DFT results

1. ordered W₀.₅Mo₀.₅N (space group #156), P3m1 order with 6% unlike pairs: PET-OMAD-S (machine-learned potential) second-order elastic constant C44 213.7 GPa, highest Γ-point phonon frequency of the simulation cell 633.8 cm⁻¹, ΔE relative to the P3m1 ordered structure (12% unlike pairs) 4.687 meV atom⁻¹
2. ordered Cd₀.₅Zn₀.₅S (space group #115), on the lattice of CdZnSe2: PET-MAD-S 1.6 (machine-learned potential) second-order elastic constant C44 30.57 GPa, Voigt-Reuss-Hill Poisson ratio ν_VRH 0.214, longitudinal sound velocity vl (polycrystalline) 4.077 km/s, polycrystalline shear wave velocity 2.458 km/s, θD from the mean sound velocity 274.4 K
3. B2 rhodium aluminide: r2SCAN second-order elastic constant C44 122.2 GPa, Voigt-Reuss-Hill Poisson ratio ν_VRH 0.289, longitudinal sound velocity vl (polycrystalline) 6.620 km/s, polycrystalline shear wave velocity 3.605 km/s, θD from the mean sound velocity 506.5 K
4. MgLa6Si (space group P4/mmm): PET-OMAD-S (machine-learned potential) second-order elastic constant C44 15.60 GPa
5. HgSiNAs (space group P3m1): MACE-MPA-0 (machine-learned potential) second-order elastic constant C44 4.75 GPa, Voigt-Reuss-Hill Poisson ratio ν_VRH 0.406, longitudinal sound velocity vl (polycrystalline) 3.998 km/s, polycrystalline shear wave velocity 1.588 km/s, θD from the mean sound velocity 199.8 K
6. Cs₅Sr₂As₃ (space group #139): MACE-MPA-0 (machine-learned potential) second-order elastic constant C44 9.49 GPa, Voigt-Reuss-Hill Poisson ratio ν_VRH 0.239, longitudinal sound velocity vl (polycrystalline) 2.771 km/s, polycrystalline shear wave velocity 1.622 km/s, θD from the mean sound velocity 153.8 K
7. ordered Ta₀.₅Nb₀.₅N (space group #174): MACE-MPA-0 (machine-learned potential) second-order elastic constant C44 94.45 GPa, Voigt-Reuss-Hill Poisson ratio ν_VRH 0.376, longitudinal sound velocity vl (polycrystalline) 6.603 km/s, polycrystalline shear wave velocity 2.942 km/s, θD from the mean sound velocity 439.8 K
8. YSc2GaN4 (space group I4/mmm): PET-OMat-S (machine-learned potential) second-order elastic constant C44 112.7 GPa
9. Ga₂AlP₂Sb (space group #156): MACE-MPA-0 (machine-learned potential) second-order elastic constant C44 30.75 GPa, Voigt-Reuss-Hill Poisson ratio ν_VRH 0.292, empirical-model Hv 4.889 GPa, longitudinal sound velocity vl (polycrystalline) 5.191 km/s, polycrystalline shear wave velocity 2.812 km/s, θD from the mean sound velocity 325.4 K
10. Cu5S4Se (space group R3m): PET-OMat-S (machine-learned potential) second-order elastic constant C44 13.46 GPa
11. Mg2SSe (space group P-4m2): SevenNet-0 (machine-learned potential) second-order elastic constant C44 26.14 GPa, Voigt-Reuss-Hill Poisson ratio ν_VRH 0.333, longitudinal sound velocity vl (polycrystalline) 5.289 km/s, polycrystalline shear wave velocity 2.648 km/s, θD from the mean sound velocity 302.3 K
12. ordered In₀.₆₂₅Ga₀.₃₇₅Te (space group #156): MACE-MPA-0+D3(BJ) (machine-learned potential) second-order elastic constant C44 10.36 GPa, Voigt-Reuss-Hill Poisson ratio ν_VRH 0.238
13. SrSnNb2O6 (space group P4/mmm): MACE-MPA-0 (machine-learned potential) second-order elastic constant C44 26.07 GPa, Voigt-Reuss-Hill Poisson ratio ν_VRH 0.373, longitudinal sound velocity vl (polycrystalline) 6.527 km/s, polycrystalline shear wave velocity 2.933 km/s, θD from the mean sound velocity 411.6 K
14. wurtzite InSb (space group P63mc): PET-OMat-S (machine-learned potential) second-order elastic constant C44 16.31 GPa, Voigt-Reuss-Hill Poisson ratio ν_VRH 0.292, empirical-model Hv 2.910 GPa, longitudinal sound velocity vl (polycrystalline) 3.495 km/s, polycrystalline shear wave velocity 1.893 km/s, θD from the mean sound velocity 189.6 K [measured: InSb (F-43m): Poisson's ratio = 0.298 (isotropic average of measured elastic constants), Knoop hardness = 2.16 GPa, longitudinal speed of sound = 3.4 km/s, transverse speed of sound = 1.91 km/s (293 K), Debye temperature = 203 K (referred to 0 K)]
15. Mg₂ZrSnO₆ (space group #123): SevenNet-l3i5 (machine-learned potential) second-order elastic constant C44 44.00 GPa
16. WNbAl6 (space group P4/mmm): PET-OMat-S (machine-learned potential) second-order elastic constant C44 93.44 GPa, Voigt-Reuss-Hill Poisson ratio ν_VRH 0.251